Simulation summary

Q: What does r2SCAN+rVV10 give for VMoO5 (P4/n)?
A: The largest site-resolved magnetic moment is 0.62 μB, the J$_{s}$ is 0.00 T and the energy of the lowest non-ferromagnetic order relative to the ferromagnetic state is -20 meV per magnetic atom.
Experiment gives it an ordered moment of 0.41 μB (for V, 2 K, neutron powder diffraction).

Q: What does r²SCAN give for orthorhombic Sr$_{2}$Au$_{2}$ZnAs (Pmma)?
A: The net magnetic moment μ is 0.0 μ_B/atom.

Task: estimate the r2SCAN+U result for monoclinic Cu$_{2}$NiCrO$_{4}$ (P2/m).
Answer: net magnetic moment μ 0.5 μ_B/atom

Task: estimate the r2SCAN+rVV10 result for rhombohedral KTiBr$_{5}$ (R32).
Answer: net magnetic moment μ 0.0 μ_B/atom

Task: estimate the r2SCAN+rVV10 result for cubic Cs$_{2}$KYF$_{6}$ (Fm$\bar{3}$m).
Answer: ρ$_{calc}$ 4.11 g/cc and energy relative to competing phases -22 meV/atom

Task: estimate the r2SCAN+D4 result for triclinic (C$_{4}$H$_{4}$N$_{2}$)(C$_{2}$N$_{2}$S)$_{2}$ (P$\bar{1}$).
Answer: formation enthalpy 0.3 eV atom⁻¹

Task: estimate the r²SCAN result for SrGeO3 (Pm-3m).
Answer: clamped-ion permittivity ε$_{∞}$ computed with the r2SCAN functional 4.25

Q: What does HSE give for BeO (Fm-3m)?
A: The atomic volume is 6 Å³/atom.
When BeO (P63mc) is measured, the volume is 6.90 Å³/atom (diffraction).

Task: estimate the r2SCAN+U+rVV10 result for V2OBr2 (I4/mmm).
Answer: calculated smallest direct band-gap energy E$_{g}$,dir 1.64 eV

Task: estimate the r²SCAN result for tetragonal europium(II) fluoride (P4/nmm).
Answer: calculated smallest direct band-gap energy E$_{g}$,dir 0.64 eV

Q: What does r²SCAN give for monoclinic BeB$_{3}$O$_{5}$F (Pc)?
A: The ρ$_{calc}$ is 2.69 g/cc and the atomization energy per atom is 6.39 eV atom⁻¹.

Task: estimate the r²SCAN result for orthorhombic AgBaYSe$_{3}$ (Cmcm).
Answer: calculated bandgap 1.7 eV